Computed values

Within DFT (LDA), Cl5LiSn2 (P1, no. 1) (remark: doubtful) is found to have a hole eff. mass (directional harmonic avg.) of 1.009 m₀.

Within vdW-DF2, Bi2O2Se (I4/mmm) (+1.5% shear strain between [001] and [100]) (remark: doubtful: the gap is so narrow that the bands may be inverted) is found to have a hole eff. mass (directional harmonic avg.) of 0.548 m₀. Experiment gives unstrained Bi2O2Se (I4/mmm) a hole mass of 0.3 m_e (single crystal, transverse, ARPES).

Li3MoO3Br3 (R3) was studied in DFT-PBEsol (remark: doubtful), where its hole eff. mass (directional harmonic avg.) equals 0.669 m₀.

C11H20P2O3 (P1, no. 1) was studied in r²SCAN+D3(BJ) (remark: doubtful: the cell isn't fully relaxed), where its hole eff. mass (directional harmonic avg.) equals 6.774 m₀, its polycrystalline shear modulus in the Voigt-Reuss-Hill approximation equals 2.27 GPa, its modulus of elasticity (Hill average) equals 6.22 GPa and its Poisson's ratio (Hill) equals 0.368.

Within mBJ, Al4SSe4Te (Pmm2, no. 25) (+1.5% biaxial strain in the (100) plane) is found to have a hole eff. mass (directional harmonic avg.) of 1.964 m₀.

Br3KYb (Pm-3m, no. 221) was studied in GAM (remark: doubtful), where its hole eff. mass (directional harmonic avg.) equals 1.478 m₀.

Ba2Ca2As2O (I4/mmm) was studied in DFT (LDA), where its hole eff. mass (directional harmonic avg.) equals 0.213 m₀.

Br2CsI4Rb (R-3m, no. 166) was studied in DFT (LDA), where its hole eff. mass (directional harmonic avg.) equals 1.700 m₀, its polycrystalline shear modulus in the Voigt-Reuss-Hill approximation equals 6.47 GPa, its modulus of elasticity (Hill average) equals 17.55 GPa, its stiffness matrix element C11 equals 37.21 GPa and its stiffness matrix element C12 equals 16.14 GPa.

MgMoN2 (P6_3/mmc, no. 194) was studied in GLLB-SC, where its hole eff. mass (directional harmonic avg.) equals 0.450 m₀.

Within DFT-HSE06, BaBiK (F-43m, no. 216) (remark: doubtful) is found to have a hole eff. mass (directional harmonic avg.) of 1.036 m₀.

Within DFT-r2SCAN, BeSe2TeZn2 (P3m1, no. 156) is found to have a hole eff. mass (directional harmonic avg.) of 0.335 m₀.

Pb3Zn2S5 (I-4m2) was studied in LAK, where its hole eff. mass (directional harmonic avg.) equals 0.788 m₀.